First-principles data

Calculations on β-Sn₃N₄ [P6₃/m] with HSE06@PBE yield a calculated band gap of 1.30 eV. In the lab, Sn3N4 (γ, spinel, Fd-3m) shows a band gap of 1.6 eV (direct, approximate).

With MACE-MPA-0 (machine-learned potential), we obtain for Cd2Zn5O7 [R3m] (remark: without LO-TO splitting) a highest zone-center phonon of 547 cm⁻¹.

With DFT (PBEsol), we obtain for InS [Pnma] a volume of 22.8 Å³ per atom. In experiments on InS (Pnma), the volume is 23.28 Å³/atom (diffraction).

Calculations on rock-salt ZrN [Fm-3m] with TPSS yield a bulk modulus of 259 GPa. Experiment gives ZrN (Fm-3m) a bulk modulus of 248 GPa.